Se₂Te (C2) / vdW-DF-cx / V/N: 27.4 Å^3/atom
NiAs-type BiNi / PBEsol / V/N: 18.9 Å^3/atom
wurtzite magnesium telluride / MACE-MPA-0+D3(BJ) (machine-learned potential) / V/N: 33.0 Å^3/atom; vs measured: volume = 32.42 Å³/atom (diffraction)
LaOSbSe₂ (P4/nmm) / PBE / V/N: 24.7 Å^3/atom